DFT results

MgZnO₂ in P3̄m1, #164 was studied in DFT (r2SCAN), where its cell parameter a equals 2.996 Å, its c equals 14.68 Å, its ρ equals 5.312 g/cc, its ⟨dNN⟩ equals 2.113 Å, its d_min(Mg–first shell) equals 2.097 Å and its d_max from Mg to its first coordination shell equals 2.112 Å.
CaPbZr2O6 in Amm2 (at 4 GPa) was studied in RPBE, where its calculated Eg equals 3.20 eV.
Within PET-OMat-S (machine-learned potential), TiMoMn₂ in Fm3̄m, #225 is found to have a lowest optical phonon frequency at Γ (imaginary shown as negative) of 217.3 cm⁻¹.
Within PBE+D3(BJ), demicheleite-(Cl) (bismuth sulfide chloride) (+3% uniaxial deformation along [001]) is found to have an E(ε) − E(0) of 0.670 meV per atom and a longitudinal stress in uniaxial tension (+) or compression (−) of 0.298 GPa.
Within DFT (PBE), CdZnS₂ in P3m1, #156 is found to have a volume of 23.1 Å³ per atom.
KTaO3 in Amm2 was studied in GW (G0W0 from LDA), where its calculated Eg equals 3.61 eV. Measurements on KTaO3 (Pm-3m) find a band gap of 3.6 eV (powder, diffuse reflectance absorption spectroscopy).
In2O3 in P-4m2 was studied in DFT (PBEsol), where its volume equals 14.1 Å³ per atom. Experiment gives In2O3 (R-3c) a volume of 12.61 Å³/atom (diffraction).
Within HSE06@PBE, Ca2HfSnO6 in Fm-3m (on the lattice of Sr2HfSnO6) is found to have a calculated Eg of 5.20 eV.
Zn₃SSeTe in P3m1, #156 was studied in Stillinger-Weber (force field), where its volume equals 23.8 Å³ per atom.
GeSiO₄ in P2, #3 (with the lattice vectors of SnSiO₄) was studied in HSE06@PBE, where its calculated Eg equals 5.83 eV.
TaNbCN in P6̄, #174 (+2% uniaxial deformation along [0001]) was studied in DFT (r2SCAN), where its near-Fermi-level density of states (DOS, window half-width ≈ 0.4 eV) equals 0.319 states/eV per atom.
ZrTiO4 in P4/mmm was studied in DFT (PBE), where its formation enthalpy equals -3.02 eV per atom. In experiments on ZrTiO4 (alloy, Pbcn), the formation enthalpy is -2024 kJ/mol (298 K, oxide-melt solution calorimetry).
Within PBEsol0, TiAsCl in P3m1 (+1% biaxial strain in the (0001) plane) is found to have a calculated smallest valence-to-conduction band gap at the same k-point of 2.341 eV.
Within MACE-MPA-0 (machine-learned potential), SrSc2TiO6 in R32 (remark: without LO-TO splitting) is found to have a top zone-centre optical mode of 729 cm⁻¹.
Within DFT (PBEsol), Cd2Hg2S3Se in P3m1 is found to have a formation enthalpy of -0.39 eV per atom.
Within SevenNet-l3i5+D3(BJ) (machine-learned potential), WSnS4 in P-6m2 is found to have a G_Hill of 27.38 GPa, an aggregate Young's modulus Y (VRH) of 70.92 GPa, an elastic stiffness coefficient c11 of 163.0 GPa, an elastic stiffness coefficient c12 of 73.83 GPa, an elastic stiffness coefficient c13 of 16.54 GPa and an elastic stiffness coefficient c33 of 62.82 GPa.
Ga₂InP₃ in P3m1, #156 was studied in DFT-LDA, where its hole eff. mass (directional harmonic avg.) equals 0.183 mₑ.
Within DFT (PBE), Cu2InAlO4 in P-3m1 (on the lattice of Cu2GaAlO4) is found to have a conduction-band effective mass of 0.54 mₑ.
Ti2CS2 in I4/mmm was studied in DFT-LDA (remark: doubtful), where its near-Fermi-level density of states (DOS, window half-width ≈ 0.2 eV) equals 0.260 states/eV per atom.
Within DFT (PBE), BaSnN₃ in Imma, #74 (with the lattice vectors of BaSnO₃) is found to have a ⟨dNN⟩ of 2.262 Å and a mean distance between the nitrogen site and the 2 closest atoms of 2.089 Å.
A sheet of ZrSSe (+1% biaxial strain in its plane) was studied in optB86b-vdW, where its calculated Eg equals 0.77 eV.
NaAuClI in Pmm2, #25 was studied in PBEsol+D3, where its conduction-band effective mass equals 0.21 mₑ.
Within DFT (PBE), Sn₅Si₉ in R3m, #160 is found to have a volume of 25.7 Å³ per atom.
HfNbTi2O8 in Cm was studied in SevenNet-l3i5 (machine-learned potential), where its G_Hill equals 41.77 GPa, its aggregate Young's modulus Y (VRH) equals 115.5 GPa, its isotropic Poisson ratio (VRH) equals 0.382, its polycrystalline P-wave velocity equals 6.561 km s⁻¹, its speed of sound (shear waves, polycrystal) equals 2.867 km s⁻¹ and its θD^el equals 405.0 K.